Within r2SCAN, rhombohedral GeSe (R3m) is found to have an incompressibility of 32 GPa. When GeSe (Pnma) is measured, the bulk modulus is 37.9 GPa.
Within EAM (force field), tetragonal CoAgCu3 (I4mm) is found to have an average volume per atom of 13 Å3/atom.
Within PBE, tetragonal CrAu4 (I4/m) (↑↓↑↓ spin stacking of (101) planes) is found to have a DOS within ~0.4 eV of E_F of 0.503 states/eV per atom, a maximum spin magnetic moment on a single atom of 3.584 μ_B and a total energy with respect to the ferromagnetically initialized calculation of -11.40 meV per Cr atom. Experiment gives CrAu4 (Au4X structure, I4/m) an ordered moment of 3.2 μB (for Cr, literature magnetic measurement).
monoclinic In2GeSiO7 (Cm) (-1% [010] uniaxial strain) was studied in HSE06@PBE, where its calculated E_g equals 4.2 eV.